DFT results

DFT (r2SCAN) run on cubic In4BiN3 (P-43m, #215) finished: cell volume per atom = 20.1 Å³ per atom
MACE-MPA-0 (machine-learned potential) run on rhombohedral Be2CdZn2S5 (R3m, #160), ε_biax = +2% in the (11-20) plane finished: cell volume per atom = 19.4 Å³ per atom
r2SCAN-L run on tetragonal BaPdZn3 (I4mm, #107) finished: cell volume per atom = 21.9 Å³ per atom
r2SCAN50 run on hexagonal Cs2AgAuTe2 (P-6m2, #187), +0.5% [0001] uniaxial strain finished: cell volume per atom = 36.6 Å³ per atom
DFT-PBEsol run on monoclinic NaSr2LaSe4 (P2/m, #10), ε_biax = -1% in the (001) plane finished: cell volume per atom = 28.2 Å³ per atom
r2SCAN-L run on tetragonal Ti2Sn (I4/mmm, #139) finished: cell volume per atom = 18.3 Å³ per atom [experiment: Ti2Sn (P63/mmc): volume 17.81 Å³/atom (diffraction)]
DFT-PBEsol run on Mg2CuSi2 (P4/mbm) finished: cell volume per atom = 16.3 Å³ per atom
DFT-PBEsol run on trigonal Ge11C (P3m1, #156) finished: cell volume per atom = 21.0 Å³ per atom
hybrid DFT (HSE06) run on eta-Ti3N2, external pressure of 5 GPa finished: cell volume per atom = 10.7 Å³ per atom
hybrid DFT (HSE06) run on rhombohedral HgGa4Sb4Te (R3m, #160), +2% [11-20] uniaxial strain finished: cell volume per atom = 30.4 Å³ per atom
r2SCAN+D3(BJ)+SOC run on Ru2Pt (R32) finished: cell volume per atom = 13.9 Å³ per atom
MS2 run on cubic Ti2WAl (Fm-3m, #225) finished: cell volume per atom = 15.8 Å³ per atom
hybrid DFT (HSE06) run on orthorhombic Cu2HgGeSe2Te2 (Fmm2, #42), ε_biax = +1.6% in the (010) plane finished: cell volume per atom = 26.7 Å³ per atom
DFT-PBEsol run on tetragonal Ba2CoAuN (P4/mmm, #123) finished: cell volume per atom = 22.5 Å³ per atom
DFT-PBEsol run on hexagonal Ca2AgCuP2 (P-6m2, #187) finished: cell volume per atom = 19.1 Å³ per atom
DFT-PBEsol run on Sr2Mg2Zn3AgSi4 (Cm) finished: cell volume per atom = 19.7 Å³ per atom